Crystal & Space group & Case & Functional & Remark & Result & observed \\
\hline
Hf₄MgC₂As & P6̄m2, no. 187 & - & rMS-RPBEl & - & calculated VBM–CBM gap 0.00 eV & - \\
Ba₂Au₅Sb₂P & P4̄m2, no. 115 & - & vdW-DF3-opt2 & doubtful: it includes the strain energy of another functional's geometry & formation energy per atom -0.48 eV per atom & - \\
ZrIrPb & P6̄2m, no. 189 & - & DFT-PBEsol & - & formation energy per atom -0.40 eV per atom & - \\
Al₂SSe₂ & Cc, no. 9 & using the Ga₂SSe₂ cell parameters & DFT-PBEsol & - & ⟨dNN⟩ 2.286 Å; mean distance d_avg of the 4 nearest atoms from the Al site 2.375 Å & - \\
CdSiP2 & I-42d & - & DFT-PBEsol & - & me* 0.34 m0 & - \\
C₇H₈S & P2₁, no. 4 & +3.6% (010) biaxial strain, out-of-plane dimension fixed & HSE06+D3(BJ) & - & calculated direct band gap 4.777 eV; hole conductivity effective mass (directional harmonic mean) 5.952 m0 & - \\
FePtPd2 & P3m1 & on the lattice of FeCoPd2 & DFT-PBEsol & - & ⟨dNN⟩ 2.545 Å; mean distance d_avg of the 12 nearest atoms from the Pt site 2.649 Å & - \\
AlBrI₂ & P1̄, no. 2 & pressure: 4 GPa & mBEEF & - & calculated VBM–CBM gap 3.11 eV & - \\
In3Al3Sb4As2 & P3m1 & - & PET-OMat-S (machine-learned potential) & - & elastic tensor component C44 21.35 GPa; polycrystalline Poisson's ratio ν (Hill average) 0.277; theoretical Vickers hardness (Hv, empirical model) 3.582 GPa; polycrystalline longitudinal sound velocity 4.019 km/s; polycrystalline transverse sound velocity 2.233 km/s; elastic-constant Debye temperature TD 236.0 K & - \\
RaSrCaFeO₆ & F4̄3m, no. 216 & - & SCAN & - & DOS within ~0.2 eV of EF 0.410 states/eV per atom; spin polarisation in the vicinity of the Fermi level -99.98 %; largest local spin magnetic moment μ_spin 2.307 Bohr magnetons & - \\
Ge₅Se₇ & C2/m, no. 12 & - & DFT-PBEsol & - & V/N 22.0 Å³/atom & - \\
KAuH₃ & I4/mmm, no. 139 & - & DFT-PBEsol & - & elastic tensor component C13 12.55 GPa; elastic tensor component C33 45.30 GPa; elastic tensor component C44 16.60 GPa; polycrystalline Poisson's ratio ν (Hill average) 0.217; polycrystalline longitudinal sound velocity 2.673 km/s; polycrystalline transverse sound velocity 1.607 km/s & - \\
NbIr & Pnma, no. 62 & - & hybrid DFT (HSE06) & - & calculated VBM–CBM gap 0.00 eV & NbIr (phase not stated): band gap = 0 eV (a metal, no gap) \\
BaNbAs2 & R-3m & - & DFT-PBEsol & - & wavenumber of the lowest-lying optical phonon at the Brillouin zone centre (negative if imaginary) 88.12 cm^-1 & - \\
Sc₂Al & P6₃/mmc, no. 194 & (101̄0) in-plane biaxial strain of +0.5% & DFT-PBEsol & - & V/N 20.8 Å³/atom & - \\
V₂Ta₂Mo₃ & C2/m, no. 12 & - & PET-MAD-S 1.6 (machine-learned potential) & - & G_Hill 75.56 GPa; Young's modulus (Voigt–Reuss–Hill average) 199.0 GPa; polycrystalline Poisson's ratio ν (Hill average) 0.317; polycrystalline longitudinal sound velocity 4.989 km/s; polycrystalline transverse sound velocity 2.585 km/s; elastic-constant Debye temperature TD 343.5 K & - \\
Fe₄NiAl₅ & P4/mmm, no. 123 & - & PBEsol+DMFT & - & maximum PM-phase persistent d-shell moment 0.645 Bohr magnetons; largest equal-time local magnetic moment of any d shell 1.750 Bohr magnetons; quasiparticle mass enhancement 1.677 & - \\
MgGeO₂ & I4mm, no. 107 & - & DFT (LDA) & - & hole conductivity effective mass (directional harmonic mean) 0.969 m0 & - \\
nickel subselenide (Ni₃Se₂) & Cmcm, no. 63 & - & DFT-PBEsol & - & V/N 13.4 Å³/atom & Ni3Se2 (R32): volume = 15.22 Å³/atom (diffraction) \\
Ga₂Se₂S & R3m, no. 160 & - & rev-vdW-DF2 & doubtful: the cells may differ in a second way, such as a distortion that only some of them made, so their differences needn't come from the stated change & elastic tensor component C13 15.01 GPa; elastic tensor component C33 44.81 GPa; elastic tensor component C44 10.73 GPa & - \\
NbMnIn & P6₃/mmc, no. 194 & - & DFT-PBEsol & - & magnetic moment 0.78 μ_B/atom & - \\
Hf₂Ti₂S₅Se₃ & Pm, no. 6 & - & rev-vdW-DF2 & - & V/N 21.5 Å³/atom & - \\
ZrIr6Al & P4/mmm & - & MACE-MPA-0 (machine-learned potential) & - & G_Hill 129.8 GPa; Young's modulus (Voigt–Reuss–Hill average) 337.0 GPa; elastic tensor component C11 394.8 GPa; elastic tensor component C12 211.9 GPa; elastic tensor component C13 223.9 GPa; elastic tensor component C33 399.0 GPa & - \\
Cd3Hg2Se5 & Imm2 & - & hybrid DFT (HSE06) & - & calculated direct band gap 0.792 eV & - \\
Tl₂CuCl₂Br₂ & I4/mmm, no. 139 & (110) in-plane biaxial strain of -1% & vdW-DF-cx & - & DOS within ~0.2 eV of EF 0.498 states/eV per atom & - \\
SbSe2 & R-3m & - & HSE12s & - & calculated VBM–CBM gap 0.00 eV & - \\
ZrGeW₂Si₂ & Amm2, no. 38 & - & PET-OMAD-S (machine-learned potential) & - & B0 176 GPa & - \\
Sr₄Ti₃O₁₀ & I4/mmm, no. 139 & pressure: 3 GPa & DFT-PBEsol & - & me* 0.58 m0 & - \\
MnGeF₄ & C2/c, no. 15 & - & PBE0 & - & calculated VBM–CBM gap 5.11 eV & - \\
ScZr₂In₃ & Cmmm, no. 65 & (010) in-plane biaxial strain of -3.6% & DFT (r2SCAN) & - & V/N 21.2 Å³/atom & - \\
Hf2MnPt9 & P4/mmm & - & HISS & - & V/N 15.6 Å³/atom & - \\
PdSiSe₃ & C2/m, no. 12 & ε_[100] = +1%, uniaxial & r2SCAN+rVV10 & - & distance from Si to its farthest first-shell neighbor 2.305 Å & - \\